Simulation summary

According to HSE, FeSi2 in P42/mnm has an atomic volume of 14.2 Å³/atom. As measured, FeSi2 (P4/mmm) has a volume of 12.88 Å³/atom (diffraction).

According to r²SCAN, the (100) Rh2AgGa2 surface in #127 (thickness t = 10.6 Å) has a mean nearest-neighbor separation of 2.545 Å, a z_max − z_min of the slab's atomic positions of 9.206 Å and a minimum interatomic distance of 2.473 Å.

According to GGA-PBEsol, Pd11SiIn4 in #5 (dopants far apart) has a D(E) averaged from about 0.4 eV below to about 0.4 eV above EF of 0.411 states/eV per atom.

At the GGA-PBEsol level, the (11-20) Co4PdNi surface in #156 (thickness t = 7.6 Å) shows a D(E) averaged from about 0.2 eV below to about 0.2 eV above EF of 1.074 states/eV per atom, a degree of spin polarisation around EF of -73.41 % and a maximum local spin moment of 1.980 μ_B.

According to HSE, cadmium replacing vanadium (12-fold site) in V3B2 in #127 (substitution level 1/18) has a substitution energy of 3.70 eV.

According to r²SCAN, a neutral aluminum vacancy (site 3 of 6) in RuCu3Al6 in #156 (periodic cell with 30 atoms) has a mean outward displacement of first-shell atoms from the defect site of -0.113 Å and a largest displacement magnitude among host-lattice atoms of 0.516 Å.

At the GGA-PBEsol level, a neutral rhodium-on-germanium antisite (site 3 of 3) in Sr2Rh3PdGe4 in #115 (periodic cell with 30 atoms) shows a D(E) averaged from about 0.4 eV below to about 0.4 eV above EF of 0.596 states/eV per atom.

At the DFT-LDA level, Cu substituting for Cd (next to 3 S and 1 Se) in MgCd3S3Se in P1 (1 in 12) (remark: doubtful: it includes the strain energy of another functional's geometry) shows a substitution energy of 1.41 eV.

According to r²SCAN, a neutral hydrogen interstitial in Sr2Au3Al4Sb in #115 (30-atom host supercell, chemical potentials taken from the elemental phases) (remark: doubtful: it includes the strain energy of another functional's geometry) has a formation energy E_f of 0.15 eV.

At the GGA-PBEsol level, a neutral N vacancy in a sheet of UNI (24-atom cell) shows a total spin moment per cell of 18.96 μ_B and a maximum local spin moment of 1.697 μ_B.

At the TPSSh level, Mg2AgAuIn2Te6 in P1 shows a calculated bandgap of 0.86 eV.

According to r²SCAN, Y5GaGe3 in Cm has a mean nearest-neighbour distance of Ga of 2.623 Å and a mean nearest-neighbour distance of Ge of 2.648 Å.

At the HSE level, Ba2Ag5BiS6 in #12 (remark: doubtful: it includes the strain energy of another functional's geometry) shows a formation energy from the elements of -0.83 eV per atom.

According to PET-MAD-S 1.6 (machine-learned potential), K8CaSe9 in #1 (dopants on nearby sites) has an E_int of the pair (< 0 for attraction) of 0.650 eV.

According to HSE, Ca2HgSn in #225 has a calculated min. direct gap of 0.250 eV.

At the HSE level, a neutral selenium-on-bromine antisite in a sheet of PtSe2Br2 (periodic cell with 20 atoms) (remark: doubtful) shows an ionisation energy of 6.35 eV.